Simulation summary

21R-SiC (R3m) by HSE06 hybrid DFT -> calculated largest E_g near the Fermi energy 2.772 eV, calculated E_LUMO − E_HOMO 2.772 eV [measured: band gap = 2.86 eV (21R, 4.2 K, indirect, exciton gap (exciton binding energy not added))]
F₆InKRb₂ (I4/m, tetragonal) by DD-PBE0 -> calculated largest E_g near the Fermi energy 11.19 eV, calculated E_LUMO − E_HOMO 11.19 eV
Bi₂GeTe₄ (R-3m, rhombohedral) by TM -> calculated largest E_g near the Fermi energy 0.776 eV, calculated E_LUMO − E_HOMO 0.776 eV [measured: band gap = 0.18 eV]
pyrochlore La₂O₇Sn₂ by CAM-B3LYP -> calculated largest E_g near the Fermi energy 7.505 eV, calculated E_LUMO − E_HOMO 7.505 eV [measured: band gap = 4.5 eV (pyrochlore)]
In5GaP5As (Pmm2), neutral In vacancy (site 3 of 5), 24-atom cell by rMS-RPBEl -> calculated largest E_g near the Fermi energy 0.531 eV, calculated E_LUMO − E_HOMO 0.000 eV
Al₂As₇GaIn₄ (Cm, monoclinic), Si-on-As substitution (Si_As) (site 3 of 7), substitution level 1/21 by HSE06 hybrid DFT -> calculated largest E_g near the Fermi energy 1.059 eV, calculated E_LUMO − E_HOMO 0.000 eV
Cs₂HgSnTe₄ (I-42m, tetragonal), Au-on-Hg substitution (Au_Hg), substitution level 1/4 by r2SCAN meta-GGA -> calculated largest E_g near the Fermi energy 0.600 eV, calculated E_LUMO − E_HOMO 0.000 eV
fergusonite LuNbO4 (C2/c), Pb substituting for Lu, 1 in 4 by HLE16 -> calculated largest E_g near the Fermi energy 2.299 eV, calculated E_LUMO − E_HOMO 0.000 eV
NaCl-type MgSe, Re-on-Mg substitution (Re_Mg), substitution level 1/16 by DFT (PBEsol) -> calculated largest E_g near the Fermi energy 1.095 eV, calculated E_LUMO − E_HOMO 0.000 eV [measured: undoped MgSe (zinc blende, F-43m): band gap = 4.05 eV (300 K)]
N₄WZn₃ (Pmn2₁, orthorhombic), Au-on-Zn substitution (Au_Zn) (site 2 of 2), substitution level 1/12 by HSE06 hybrid DFT -> calculated largest E_g near the Fermi energy 2.204 eV, calculated E_LUMO − E_HOMO 0.871 eV, net spin magnetic moment per cell 1 μ_B, highest spin magnetic moment among all atomic sites 0.300 μ_B [measured: undoped N4WZn3 (Pmn21): band gap = 4.0 eV (powder, diffuse reflectance)]
Rh2O3(II)-type Fe₂O₃ (Pbcn, orthorhombic), P-on-O substitution (P_O) (site 1 of 2), substitution level 1/24 by HSE06 hybrid DFT (remark: doubtful: the cells may be in different spin or electronic states, so their differences needn't come from the stated change) -> calculated largest E_g near the Fermi energy 1.112 eV, calculated E_LUMO − E_HOMO 1.112 eV [measured: undoped Fe2O3 (α): band gap = 2.2 eV (300 K, indirect)]
I₃NbO (C2, monoclinic), Br-on-I substitution (Br_I) (site 3 of 3), 8.33% Br-doped by DSH (remark: doubtful: the k-mesh, or the interpolation on it, may be too coarse) -> calculated largest E_g near the Fermi energy 1.910 eV, calculated E_LUMO − E_HOMO 1.910 eV